RuCrSb₂ (Pmc2₁) by HSE06 => calculated Eg 0.0 eV
YLuTi₂O₇ (C2) by LC-ωPBE => calculated Eg 11.1 eV
Mn6Ga2C (Fm-3m) by PET-OMat-S (machine-learned potential) => G_VRH 69.36 GPa, E_Hill 167.0 GPa, C11 215.7 GPa, C12 3.68 GPa, C13 66.00 GPa, C33 144.7 GPa
ordered Hg₀.₃₇₅Cd₀.₆₂₅S₀.₈₇₅Se₀.₁₂₅ (P3m1), at the lattice parameters of Hg₃Zn₅S₇Se by r2SCAN => hole effective mass mh* harmonically averaged over directions 0.298 m_e
ScAgZnAl (F4̄3m), at the lattice parameters of ScCuZnAl by PBEsol => bulk modulus B 155 GPa
IrAg₇ (Fm3̄m), pressurized to 9 GPa by HSE06 => calculated Eg 0.0 eV
Sn2SSe (Pmc21) by GLLB-SC => calculated Eg 1.0 eV
Ti₄CoAg₈Al₃ (P4/mmm), pressurized to 8 GPa by MACE-MPA-0 (machine-learned potential) (remark: doubtful: it relaxed to a cell whose proportions differ from the given one's by over 8%) => average volume per atom 16 Å^3/atom
MgAg₂SiSSe₃ (Cm) by PBEsol => calculated minimum direct energy gap 0.869 eV
MnPd₅ (Cmmm) by WC => calculated Eg 0.0 eV
Sc₂Te₃ (Fddd) by HSE06 => average volume per atom 30 Å^3/atom [experimental value: volume 29.41 Å³/atom (298 K, diffraction)]
ScAuSn5 (P4/mmm) by r2SCAN => average volume per atom 25 Å^3/atom
Sb₂Se₂Te (R3̄m), -2% uniaxial strain parallel to [112̄0] by rVV10 => average volume per atom 30 Å^3/atom [experimental value: unstrained Sb2Se2Te (R3m): volume 28.79 Å³/atom (diffraction)]
CsHTe (P2₁/m) by HSE06 => average volume per atom 41 Å^3/atom
Lu₂ScAuO₆ (P1̄), at the lattice parameters of Lu₂ScCuO₆ by PBEsol => median photon energy hν for optical transitions 7.397 eV
Cs₂LiCrBr₆ (P3̄m1), FM configuration by PBE0 => calculated Eg 3.9 eV
Cu₂RhCo₄Ni (P4/mmm) by r2SCAN => ΔEf 0.1 eV/atom
A15 V3Sn (Pm-3n), -2.4% uniaxial strain along [111] by r2SCAN => calculated Eg 0.0 eV [experimental value: unstrained V3Sn (Pm-3n): band gap 0 eV (a metal, no gap)]
Pt₃Ni₃GeSi₂ (I4̄m2) by PBEsol => calculated Eg 0.0 eV
Fe₄PtNi (Cmmm), biaxially strained by +0.8% in the (001) plane by PBEsol => lattice parameter a 3.580 Å, unit-cell parameter b 11.32 Å, c-axis lattice parameter 3.522 Å, mass density 11.10 g/cm³, average nearest-neighbor distance ⟨dNN⟩ 2.511 Å, shortest Ni nearest-neighbour distance 2.511 Å
ordered LaP₀.₈Sb₀.₂ (Immm) by PBEsol => mean density of states in a window of roughly ±0.2 eV centred on EF 0.157 states/eV per atom
LaCN₂Cl (P2₁/m), biaxially strained by -2.4% in the (001) plane by HSE06@PBE => calculated Eg 5.1 eV
Co₂FeNi₃ (P4/mmm) by mBEEF (remark: doubtful: it includes the strain energy of another functional's geometry) => ΔEf -0.1 eV/atom
Ru₃Pt₂NiAl₂ (P4/mmm), sheared by +5.4% between the [001] and [110] axes by HSE06 => mean density of states in a window of roughly ±0.2 eV centred on EF 0.565 states/eV per atom